Computed values

HSE06 gives Ir1 O6 Sr2 Zr1 (C2/m) (at a pressure of 4 GPa) a mean atomic volume of 12.7 Å³ per atom. rVV10 gives Ta4TiSSe9 (R3m) an enthalpy of formation of -0.82 eV atom⁻¹. r²SCAN gives Co2 Ni1 Ru3 (Amm2) a density of electronic states g(E) within roughly 0.2 eV on either side of the Fermi level of 1.061 states/eV per atom, a spin polarization near the Fermi level of -5.42 % and a largest atomic spin magnetic moment of 1.830 μ_B. vdW-DF2 gives VMn2Si (P4/mmm) (+3% biaxial strain in the (001) plane) a mean atomic volume of 12.4 Å³ per atom. PBEsol gives silicon carbide (P3m1) a calculated electronic band gap of 1.62 eV. In the lab, SiC (phase not stated) shows a band gap of 3.2 eV. HSE03 predicts that Ga1 Hf4 O8 (F$\bar{4}$3m) (-1.5% (001) biaxial strain) (remark: doubtful: the cells may be in different spin or electronic states, so their differences needn't come from the stated change) has a mean atomic volume of 15.0 Å³ per atom. r²SCAN+rVV10 gives Ga2 Mg1 Pd5 (I4/mmm) an enthalpy of formation of -0.63 eV atom⁻¹. PBEsol gives InAu2Sb (P21/m) (P21/m order with 40% unlike pairs) (remark: doubtful) a density of electronic states g(E) within roughly 0.4 eV on either side of the Fermi level of 0.380 states/eV per atom and an energy per atom referenced to the Pm atomic arrangement of 8.205 meV/atom. HISS+SOC predicts that Ga1 Hf4 Mo1 (P4/mcc) (in the unit cell of Hf$_4$FeGa) has a calculated electronic band gap of 0.00 eV. HSE06 predicts that In1 La1 O6 W1 (P312) has an enthalpy of formation of -2.46 eV atom⁻¹. PET-OMAD-S (machine-learned potential) gives Al1 N1 Zr3 (Cmcm) (+2% [010] uniaxial strain) a mean atomic volume of 17.2 Å³ per atom. rMS-RPBEl gives Cd3 Ge1 Te4 (Pm$\bar{3}$m) a mean atomic volume of 27.7 Å³ per atom. MVS predicts that Br2 Cl2 Cr1 Rb2 (I4/mmm) (ferromagnetic (110) planes stacked antiferromagnetically) has a magnetic moment per atom of 0.00 μ_B/atom. HSE06 gives O4 Pb2 Ti1 (I4/mmm) (at a pressure of 12 GPa) a lattice constant a of 3.807 Å, a unit-cell parameter c of 12.55 Å, a density of 9.610 g/cc, a ⟨d$_{NN}$⟩ of 2.070 Å, a shortest bond length from O to its first coordination sphere of 1.904 Å and a longest O–X distance (X = first-shell neighbor) of 1.965 Å. TPSS gives Cd4 Hf3 O12 Sn1 (P$\bar{1}$) (+3% [001] uniaxial strain) a strong optical absorption onset E$_{onset}$ at 10 μm⁻¹ of 3.660 eV, a reflectance at 589 nm of 16.07 %, a RI at 589 nm of 2.338, an absorption index k at 589 nm of 0.001, a RI at 193 nm of 2.384 and an absorption index k at 193 nm of 1.353. SevenNet-0 (machine-learned potential) predicts that Al6 Mo1 Nb1 (P4/mmm) (-3% [001] uniaxial strain) has an E(ε) − E(0) of 5.434 meV/atom and a stress along the uniaxial loading direction (positive for tension) of -4.286 GPa. PBEsol gives barium disilicide (P4$_3$32) (-0.75% (001) biaxial strain) a mean atomic volume of 24.5 Å³ per atom. Experiment gives unstrained BaSi2 (P-3m1) a volume of 25.20 Å³/atom (diffraction). PET-OMat-S (machine-learned potential) predicts that Fe4 Ga1 Ti3 (P4/mmm) (remark: without LO-TO splitting) has a top zone-centre optical mode of 370 1/cm. HSE06 gives Rb2GeBr3Cl2I (Cm) (Cm order with 50% unlike pairs) a reflectance at 589 nm of 13.95 %, a RI at 589 nm of 2.181, an absorption index k at 589 nm of 0.139, a RI at 193 nm of 2.598 and an absorption index k at 193 nm of 0.833. PET-MAD-S 1.6+D3(BJ) (machine-learned potential) gives carbon disulphide (P4$_2$/mnm) (at a pressure of 1.5 GPa) (remark: without LO-TO splitting) a top zone-centre optical mode of 1531 1/cm. When CS2 (Cmce) at ambient pressure is measured, the highest zone-centre phonon is 1530 cm⁻¹ (ATR infrared). PBEsol+DMFT predicts that C1 Fe2 Ga1 (P$\bar{6}$m2) has a largest local d moment surviving at long times in the paramagnet of 0.711 μ_B, a largest instantaneous d-shell magnetic moment of 1.835 μ_B and a quasiparticle mass renormalization of 2.025. HSE03+SOC gives Rb2TeSeS4 (P1) a calculated minimum vertical band gap of 1.837 eV. MS-PBEl predicts that Fe7 Mn4 Rh1 Si4 (P$\bar{4}$3m) has a magnetic moment per atom of 0.81 μ_B/atom. PBEsol gives Ba2 Mo1 Nb1 O6 (Fm$\bar{3}$m) (at a pressure of 10 GPa) (remark: not the ground state; doubtful) a largest atomic spin magnetic moment of 0.137 μ_B. SCAN+rVV10 gives Cl1 Ga1 S1 (Amm2) (+0.75% (001) biaxial strain) a calculated electronic band gap of 2.80 eV. HSE06 predicts that As2 Ba1 O8 Ti1 (P$\bar{3}$) (+3% (0001) biaxial strain) has a strain along the (0001) plane normal of -2.766 %. HSE06 predicts that Bi1 Lu1 O6 Sr2 (C2/m) (-0.8% (010) biaxial strain) has a lattice constant a of 10.10 Å, a b-axis lattice constant of 5.949 Å, a unit-cell parameter c of 5.880 Å, a density of 7.536 g/cc, a ⟨d$_{NN}$⟩ of 2.170 Å and a shortest bond length from Lu to its first coordination sphere of 2.190 Å. rev-vdW-DF2 predicts that carbon ditelluride (P4$_2$/mnm) has an electron band mass of 0.61 mₑ. TASK predicts that Li1 O6 Pb2 Sc1 (R3) has an electron band mass of 0.49 mₑ. HSE06 predicts that Mo1 Pt2 S12 Sn2 W1 (C2) has a calculated minimum vertical band gap of 0.681 eV. MEAM (force field) predicts that B19 VPt (Pmma) (+1.2% uniaxial strain along [100]) has an E(ε) − E(0) of 2.799 meV/atom and a stress along the uniaxial loading direction (positive for tension) of 4.890 GPa. HSE06+BSE gives Br1 Cs4 F3 (Pmmm) a binding energy of the lowest zero-momentum exciton of 1.000 eV, a spectral position of the lowest-energy bright exciton of 4.802 eV and a refractive index n at 589 nm with electron-hole interaction of 1.659.